| formula | space group | case | theory | one-shot GW band gap [eV] | lab value |
|---|---|---|---|---|---|
| tetragonal CsTaN2 | I-42d, no. 122 | - | G0W0@r2SCAN | 3.50 | CsTaN2 (Fd-3m): band gap 2.2 eV (powder, diffuse reflectance) |
| monoclinic Hg3Cd4O6(OH)Cl | P21/c, no. 14 | - | G0W0@r2SCAN | 2.41 | - |
| cubic Cs6WO4TeF2 | F-43m, no. 216 | - | G0W0@r2SCAN | 3.92 | - |
| alpha-BiTaO4 | - | - | G0W0@r2SCAN | 4.62 | BiTaO4 (phase not stated): band gap 2.6 eV |
| monoclinic GeSiS3 | Pc, no. 7 | - | G0W0@r2SCAN | 2.95 | - |
| rhombohedral ZnSn(BO3)2 | R-3, no. 148 | - | G0W0@r2SCAN | 6.12 | - |
| Cs2Pt(TeO3)Cl2 | P-1 | - | G0W0@r2SCAN | 3.94 | - |
| Cs6ZrTeF8 | Fm-3m | - | G0W0@r2SCAN | 4.30 | - |
| monoclinic BaSr2As2S6 | Cc, no. 9 | against: CdTe | G0W0@r2SCAN | 3.42 | - |
| n = 2 Ruddlesden–Popper Sr3Ti2O7 | - | - | G0W0@r2SCAN | 3.84 | band gap 3.2 eV (layered perovskite) |
| monoclinic Tl2HgCdInTa3O14 | C2/c, no. 15 | - | G0W0@r2SCAN | 2.31 | - |
| tetragonal Rb2CaSnO4 | I-4, no. 82 | - | G0W0@r2SCAN | 5.36 | - |
| Cs4BaSrTh2O8 | C2/m | - | G0W0@r2SCAN | 4.24 | - |
| tetragonal HgBeO2 | I-4m2, no. 119 | - | G0W0@r2SCAN | 2.08 | - |
| paraelectric LiNbO3 | - | - | G0W0@r2SCAN | 4.03 | LiNbO3 (R3c): optical gap 3.78 eV |
| triclinic AlV(P2O7)2 | P-1, no. 2 | - | G0W0@r2SCAN | 3.59 | - |